First-principles data

formula	space group	case	method	result	experiment
Mg2 Pb1 S3	P-3m1	under biaxial strain of +1% in the (0001) plane	PET-OMAD-S (machine-learned potential)	strain energy E_s 1.567 meV atom⁻¹; mean in-plane stress σ_∥ (positive = tensile) 1.232 GPa	-
SrCO3	R3m	-0.75% uniaxial strain along [0001]	LDA	average volume per atom 12 A^3/atom	unstrained SrCO3 (Pnma): volume = 12.76 Å³/atom (diffraction)
Au1 Ni5	P4/mmm	-	PBEsol	minimum optical phonon frequency ω_min at the Γ point (imaginary modes negative) 78.85 cm⁻¹	-
HfZrSn2As2	P4mm	-	r2SCAN	mass per unit volume 8.419 g/cm³; average distance from each atom to its closest neighbor 2.789 angstrom; unit-cell parameter a 3.910 angstrom; c-axis length 8.477 angstrom; average Sn-site bond length (8 nearest neighbors) 2.956 angstrom	-